| compound | space group | case | theory | remark | highest phonon wavenumber at q = 0 (without LO–TO splitting) [cm^-1] | experiment |
|---|---|---|---|---|---|---|
| Al2Ge | P-3m1 | - | PET-MAD-S 1.6 (machine-learned potential) | without LO-TO splitting | 275 | - |
| Ag2AlH8Y | I-4 | - | PET-MAD-S 1.6 (machine-learned potential) | without LO-TO splitting | 1901 | - |
| FeMn2Pd9 | P4/mmm | - | SevenNet-0 (machine-learned potential) | without LO-TO splitting | 169 | - |
| Co3MgO4 | P3m1 | - | rigid-ion Morse (force field) | without LO-TO splitting | 642 | - |
| ordered Ga0.5Al0.5N | P3m1 | - | PBEsol | without LO-TO splitting | 767 | - |
| LaPbSc | I4/mmm | - | r²SCAN | without LO-TO splitting | 201 | - |
| In2PAs | P-4m2 | at 2 GPa | PET-OMAD-S (machine-learned potential) | without LO-TO splitting | 311 | - |
| PbCaHf2O6 | P4/mmm | - | PBE | without LO-TO splitting | 821 | - |
| open-framework Si (Si24) | Cmcm | - | GFN1-xTB (tight binding) | without LO-TO splitting | 478 | Si (diamond, Fd-3m): highest zone-centre phonon = 520.2 cm⁻¹ (single crystal, 298 K, Raman scattering) |
| hexagonal close-packed Os | - | - | MACE-MPA-0 (machine-learned potential) | without LO-TO splitting | 171 | - |
| Hf2O9Pb3Zr | P4/mmm | - | PBEsol | without LO-TO splitting | 752 | - |
| InN2Y | P4/mmm | - | PBEsol | without LO-TO splitting | 463 | - |
| Ca2BiTaO6 | P4/mmm | - | PBE | without LO-TO splitting | 771 | - |
| PbSi2C3 | P3m1 | at 6 GPa | PBEsol | without LO-TO splitting | 903 | - |
| ilmenite-type MgO3Si | - | uniaxial strain ∥ [0001]: -2% | PET-OMat-S (machine-learned potential) | without LO-TO splitting | 776 | unstrained MgO3Si (R-3): highest zone-centre phonon = 802 cm⁻¹ (powder, 293 K, Raman spectroscopy) |
| Mg4SeTe3 | P-4m2 | -0.75% biaxial strain in the (100) plane | PBEsol | without LO-TO splitting | 292 | - |